{"compound": "PbHgSe2", "space_group": "P4/mmm", "method": "DFT-PBEsol", "cell volume per atom [Å³ per atom]": 25.3}
{"compound": "NbAs2", "space_group": "C2/m", "system": "+1.2% biaxial strain in the (001) plane", "method": "DFT-r2SCAN", "cell volume per atom [Å³ per atom]": 18.5, "measured": "unstrained NbAs2 (C2/m): volume = 18.01 Å³/atom (295 K, diffraction)"}
{"compound": "Cd5Ir6Al", "space_group": "Immm", "method": "DFT-PBEsol", "cell volume per atom [Å³ per atom]": 15.8}
{"compound": "CrAlZr6O2", "space_group": "Amm2, orthorhombic", "system": "pressurized to 2 GPa", "method": "DFT-PBEsol", "cell volume per atom [Å³ per atom]": 16.2}
{"compound": "BiBaSbO6", "space_group": "P312, trigonal", "method": "DFT-HSE06", "cell volume per atom [Å³ per atom]": 16.6}
{"compound": "ZnPt4Fe", "space_group": "P4/mmm, tetragonal", "method": "DFT (LDA)", "cell volume per atom [Å³ per atom]": 13.8}
{"compound": "CoRu3Hf4", "space_group": "Pmmm, orthorhombic", "system": "(001) in-plane biaxial strain of -0.5%", "method": "PET-OMat-S (machine-learned potential)", "cell volume per atom [Å³ per atom]": 16.7}
{"compound": "HfSiO4", "space_group": "F-43m", "method": "DFT-PBEsol", "cell volume per atom [Å³ per atom]": 23.0, "measured": "HfSiO4 (I41/amd): volume = 10.73 Å³/atom (diffraction)"}
{"compound": "cubic Na3SbSe4", "space_group": "I-43m", "system": "at 6 GPa", "method": "DFT (LDA)", "cell volume per atom [Å³ per atom]": 21.0, "measured": "Na3SbSe4 (I-43m) at ambient pressure: volume = 26.38 Å³/atom (diffraction)"}
{"compound": "Ni3Si", "space_group": "Pm-3m", "system": "+1% biaxial strain in the (110) plane", "method": "DFT-PBEsol", "cell volume per atom [Å³ per atom]": 10.5}
{"compound": "PbSnBeMgP4", "space_group": "I-4, tetragonal", "method": "DFT-PBEsol", "cell volume per atom [Å³ per atom]": 22.6}
{"compound": "Mo2RhNi", "space_group": "Pmmn", "system": "+1.5% biaxial strain in the (001) plane", "method": "DFT-r2SCAN", "cell volume per atom [Å³ per atom]": 14.0}
{"compound": "CuNaS", "space_group": "Cmcm, orthorhombic", "method": "DFT-PBEsol", "cell volume per atom [Å³ per atom]": 17.6}
{"compound": "SnZn3Co4", "space_group": "I4/mmm, tetragonal", "method": "r2SCAN+rVV10", "cell volume per atom [Å³ per atom]": 12.1}
{"compound": "Zn3Mg4O7", "space_group": "R-3m, rhombohedral", "system": "ordered R-3m structure with 29% unlike-atom pairs", "method": "MACE-MPA-0+D3(BJ) (machine-learned potential)", "cell volume per atom [Å³ per atom]": 9.6}
{"compound": "SnV2ZrSe8", "space_group": "P-3m1, trigonal", "system": "antiferromagnetic order between adjacent (0001) planes", "method": "rev-vdW-DF2", "cell volume per atom [Å³ per atom]": 22.8}